Computed values

1. zinc-blende GaAs (space group F-43m), at 4 GPa: PBEsol Poisson's ratio (Hill average) 0.280, longitudinal speed of sound in a polycrystal 5.128 km/s, transverse speed of sound in a polycrystal 2.835 km/s, elastic Debye temperature 337.9 K [measured: GaAs (F-43m) at ambient pressure: Poisson's ratio 0.24, longitudinal speed of sound 5.24 km/s, transverse speed of sound 3.35 km/s (single crystal, 300 K, piezoelectrically active shear mode); GaAs (zinc blende, F-43m) at ambient pressure: Debye temperature 360 K (calorimetric)]
2. ZrOS (zirconium oxysulfide) (space group P2₁3): PET-OMAD-S (machine-learned potential) volume 15.2 Å³ per atom [measured: volume 15.40 Å³/atom (diffraction)]
3. Ga₂CS (space group P6₃/mmc): r²SCAN volume 13.1 Å³ per atom
4. AlBN2 (space group Cm): rev-vdW-DF2 shortest distance from Al to its first shell of neighbours 1.851 Å, longest distance from Al to its first shell of neighbours 1.915 Å
5. rocksalt sodium fluoride (space group Fm3̄m), at 1.5 GPa: PBEsol hole mass (harmonic mean over directions) 2.327 m_e
6. NiAs-type SnCu (space group P63/mmc): r²SCAN density of states within about 0.2 eV of the Fermi level 0.316 states/eV per atom, mean Fermi velocity 11.95 10⁵ m/s
7. TiNbC₂ (space group P4/mmm), 1 + 1 superlattice: r²SCAN resistivity at 300 K 18.5 μΩ cm
8. BeHgS₂ (space group P4̄m2): PET-OMAD-S (machine-learned potential) elastic constant C44 40.43 GPa, Poisson's ratio (Hill average) 0.316, longitudinal speed of sound in a polycrystal 4.400 km/s, transverse speed of sound in a polycrystal 2.281 km/s, elastic Debye temperature 284.9 K